crystal, symmetry, system, method, remark, result, measured
NiAs-type MgTe, P63/mmc, "(10-10) surface, 18.3 Å film", PBE, -, ionization potential 5.65 eV, -
GeSi4, Cm, "Bi substituting for Ge (site 2 of 2), 1 in 6", optB88-vdW, -, theoretical widest gap near the Fermi level 0.593 eV; theoretical gap between filled and empty levels 0.000 eV, "Si0.8Ge0.2 (alloy, amorphous): optical gap = 1.62 eV (film, hydrogenated (a-Si1-xGex:H), glow discharge)"
Si3Ge2Sn, "P3m1, #156", "phosphorus replacing germanium (PGe) (site 4 of 4), on 1 of 12 sublattice sites", PBEsol, -, substitution energy 0.50 eV, -
MoReS2Te2, "Imm2, #44", "nitrogen replacing sulfur (NS) (next to 2 Mo and 1 Re), on 1 of 8 sublattice sites", r²SCAN, -, lattice constant a 7.053 Å; lattice constant b 7.357 Å; lattice constant c 10.19 Å; mean distance from the doped site to its 3 nearest neighbours 1.989 Å; change in volume per atom -0.703 %, -
Ge2Sb2SeS4, "Cm, #8", -, r2SCAN+rVV10, doubtful: it includes the strain energy of another functional's geometry, energy of formation -0.23 eV per atom, -
Heusler FeCo2Si, -, -, CHGNet 0.3.0 (machine-learned potential), -, volume 11.1 Å³ per atom, -
LiF, "Fm-3m, #225", "(110)-oriented surface, thickness t = 12.9 Å", rSCAN, -, ionization potential 7.59 eV, "LiF (Fm-3m): ionisation energy = 12.3 eV (approximate; called work function, vacuum level to valence band top)"
MoP, P63/mmc, "neutral P-on-Mo antisite (site 2 of 2), 32-atom cell", PBEsol, -, mean outward shift of the defect site's first shell of neighbours -0.006 Å; largest shift of a host atom 0.062 Å, -
ZnGeHfSnO6, "R3, #146", -, r²SCAN, -, mean electron mass 0.62 electron masses, -
ordered Hf0.5Zr0.5WN2O2, "Cm, #8", -, PBEsol, -, density 7.618 g/cm³; mean distance to the nearest neighbour 1.936 Å; lattice constant a 13.12 Å; lattice constant b 3.896 Å; lattice constant c 6.757 Å; β of the conventional cell 107.1 °, -
YScAl4N6, Cm, -, PET-MAD-S 1.6 (machine-learned potential), -, energy of formation -1.48 eV per atom, -
ordered Si1.5Ge0.5N2O, "P1, #1", -, MACE-MPA-0+D3(BJ) (machine-learned potential), -, volume 12.4 Å³ per atom, -
AlBN2, P3m1, "(11-20) surface, 8.6 Å film", HSEsol, -, electron affinity 2.06 eV, -
Zn2GeO4, I-42d, "(110) surface, 10.1 Å film", rigid-ion Morse (force field), -, surface energy 1.32 J/m², -
In4ScAlN6, "Cm, #8", -, PBE, -, bulk modulus 133 GPa, -
YScAlN3, P3m1, "(11-20) surface, 8.0 Å film", PBEsol, -, electron affinity 2.52 eV, -
Cu2Sb-type Fe2As, -, "germanium replacing arsenic (GeAs), doped with 12.5% germanium", PBE, -, lattice constant a 3.670 Å; lattice constant c 5.804 Å; mean distance from the doped site to its 9 nearest neighbours 2.487 Å; change in volume per atom 0.246 %, -
ZrTi2N3, "I4/mmm, #139", "(110)-oriented surface, thickness t = 4.4 Å", PBEsol, -, mean distance to the nearest neighbour 2.086 Å; distance between the film's outermost nuclei 2.225 Å; shortest distance between two atoms 2.051 Å, -
hexagonal Lu2O3, -, "(0001)-oriented surface, thickness t = 17.2 Å", HSE06@PBE, "doubtful: the step to a band edge, which was taken from another method's bands, may not hold here", theoretical band gap 5.62 eV, bulk Lu2O3 (Ia-3): band gap = 5.5 eV (optical edge)
Bi2Te3, "R-3m, #166", "two-dimensional crystal, 2L", PBE+D3, -, cleavage energy 0.36 J/m², -
ordered PbZr0.5Ti0.5O3, "P4mm, #99", "copper replacing lead (CuPb) (site 2 of 2), on 1 of 6 sublattice sites", PBE+rVV10L, doubtful: it includes the strain energy of another functional's geometry, substitution energy 2.39 eV, -
orthorhombic MgSiN2, -, "(010)-oriented surface, thickness t = 6.5 Å", LDA, -, electron affinity 3.17 eV, -
Ti2ZrCN2, "I4mm, #107", "sulfur replacing nitrogen (SN) (next to 2 Ti and 4 Zr), on 1 of 10 sublattice sites", PBEsol, -, substitution energy 3.15 eV, -
Ta2VC3, "P-3m1, #164", "(10-10)-oriented surface, thickness t = 5.4 Å", revPBE, doubtful: it includes the strain energy of another functional's geometry, surface energy 3.19 J/m², -
vacancy-ordered double perovskite Cs2SnCl6, Fm-3m, -, PBEsol, -, volume 30.7 Å³ per atom, volume = 30.97 Å³/atom (diffraction)
alpha-CdP2, -, "neutral cadmium vacancy (VCd), simulation box of 24 atoms", r²SCAN, -, net spin moment of the cell 2 μB; largest spin moment on one atom 0.197 μB, -
ordered In0.6Al0.4Sb, "Imm2, #44", -, PBEsol, doubtful: it includes the strain energy of another functional's geometry, energy of formation -0.09 eV per atom, -
Pb4HfNbTi2O12, "Amm2, #38", -, PBE, doubtful: it includes the strain energy of another functional's geometry, energy of formation -2.34 eV per atom, -
ordered GaAs0.25P0.25Sb0.5, "Pm, #6", -, PW91, -, volume 26.0 Å³ per atom, -
ordered Ge0.25Si0.75, "P3m1, #156", "neutral interstitial germanium (Ge_{i}), simulation box of 36 atoms", r²SCAN, doubtful, net spin moment of the cell 0.250 μB; largest spin moment on one atom 0.031 μB, -
CdO, F-43m, "neutral O vacancy, 32-atom cell", PBEsol, -, mean outward shift of the defect site's first shell of neighbours -0.255 Å; largest shift of a host atom 0.255 Å, -
cubic ZnIn2S4, -, -, SCAN, -, hole mass (harmonic mean over directions) 0.980 m_e, -